Calculated properties

formula, symmetry, system, functional, remark, result, measured
B20 NiSi, P213, "copper substituting for nickel (Cu_Ni), 12.5% Cu doping", DFT (r2SCAN), -, electronic DOS in a window of about ±0.4 eV centered on the Fermi energy 0.372 states/eV per atom, -
TiNbO4 (titanium niobium oxide), I-4m2, "(100) face, film thickness 7.8 Å", DFT-LDA, doubtful: it includes the strain energy of another functional's geometry, γ_surf 0.86 J m-2, -
Cd2SnO4, Pbam, "Cu substituting for Cd, 1 in 8", DFT (PBEsol), doubtful, cell spin magnetic moment 0.000 μB; maximum spin magnetic moment on a single atom 0.000 μB, -
orthorhombic GeS, Pnma, "2D sheet, 3 layers thick", PBE0@PBE, -, calculated E_g (direct) 2.652 eV, "bulk GeS (Pnma): smallest direct gap 1.6 eV (single crystal, room-temperature absorption)"